Calculated properties

Crystal, Space group, System, lab value, Method, Remark, Average volume per atom [Å³ per atom]
In2CuMnS4, Amm2, -, -, DFT-LDA, -, 21.3
Fe9Al2Ga, C2/c, -, -, MACE-MPA-0 (machine-learned potential), -, 12.1
Mn4C2PSe, P-6m2, -, -, BEEF-vdW, -, 11.3
Li2InGaSe2Te2, Fmm2, -, -, PET-OMAD-S+D3(BJ) (machine-learned potential), -, 25.9
monoclinic magnesium cyanamide, No. 12, -, -, rev-vdW-DF2, -, 11.0
tetragonal intermetallic Pu2Pt2Ga, No. 127, -, -, DFT-LDA, not the ground state, 19.9
tetragonal intermetallic PdCu4, No. 84, "biaxial ε_∥ = -2.4%, (001) plane", unstrained PdCu4 (P42/m): volume 12.44 Å³/atom (diffraction), r²SCAN, -, 12.1
monoclinic C16H8Br2P2O2, No. 14, -, -, HSE06+D3, "doubtful: the cells may differ in a second way, such as a distortion that only some of them made, so their differences needn't come from the stated change", 12.0
tetragonal intermetallic Ti5Mo3, No. 123, -, -, GGA-PBEsol, -, 15.8
tetragonal CaLaSe2 (calcium lanthanum selenide), No. 123, "biaxial ε_∥ = +0.75%, (001) plane", -, r²SCAN, -, 27.8
C10H8N2, P21/c, -, "volume 10.67 Å³/atom (100 K, diffraction)", PET-MAD-S 1.6+D3(BJ) (machine-learned potential), -, 10.2
monoclinic NaLiMgZrSe4, No. 10, -, -, HSE, -, 21.8
tetragonal Ba2TaO4 (barium tantalum oxide), No. 139, -, -, GGA-PBEsol, -, 15.7
Ga5AlP4Sb2, P3m1, -, -, optB88-vdW, -, 24.1
monoclinic C7H4Br2O, No. 11, "biaxial ε_∥ = +1.5%, (010) plane", "unstrained C7H4Br2O (P21/m): volume 12.96 Å³/atom (123 K, diffraction)", r2SCAN+D3(BJ), -, 13.0
Ba3Mg2Cu2Bi4, P-3m1, +1% biaxial strain in the (0001) plane, -, SevenNet-l3i5+D3(BJ) (machine-learned potential), -, 31.8
tetragonal intermetallic FePt3, No. 139, "biaxial ε_∥ = +0.75%, (001) plane", unstrained FePt3 (Pm-3m): volume 14.42 Å³/atom (diffraction), GGA-PBEsol, -, 14.4
tetragonal Y2FeO4 (yttrium iron oxide), No. 139, -, -, r²SCAN, -, 12.1
triclinic C16H2Br2F10N4, No. 2, -, "volume 12.45 Å³/atom (100 K, diffraction)", PET-OMat-S+D3(BJ) (machine-learned potential), -, 12.8
SrPbZn2O2S2, P3m1, -, -, vdW-DF3-opt2, -, 19.2
Hf2TaC2N, Imm2, -, -, r2SCAN+SOC, -, 11.7
orthorhombic ordered Mg0.75Cd0.25O, No. 65, -, -, HSE, -, 10.3
trigonal intermetallic In2Sn7, No. 162, "biaxial ε_∥ = +0.5%, (0001) plane", -, PET-OMAD-S (machine-learned potential), -, 26.3
trigonal Hf2NiCu3AlGa, No. 156, -, -, PET-OMat-S (machine-learned potential), -, 15.0
trigonal intermetallic CsK4LiBi2, No. 156, -, -, r²SCAN, -, 44.2
cubic intermetallic VMo3, No. 225, under 7.5 GPa, -, GGA-PBEsol, -, 14.3
rhombohedral V8Ga4BC3, No. 160, "biaxial ε_∥ = +0.8%, (0001) plane", -, r²SCAN, -, 12.0
Fe8Pt6CoPd, P-1, at 5 GPa, -, EAM (force field), -, 12.3
Si2S3Se, P-1, P-1 order with 0% unlike pairs, -, rev-vdW-DF2, -, 25.0
cubic C4H12Br4FeP, No. 216, under 2 GPa, -, HSE06+D3, -, 13.3
trigonal SnMo3SSe7, No. 156, -, -, GFN1-xTB (tight binding), doubtful: it relaxed to a cell whose proportions differ from the given one's by over 8%, 19.6
La2Y3LuO9, P3m1, -2.4% uniaxial strain along [0001], -, r²SCAN, -, 14.2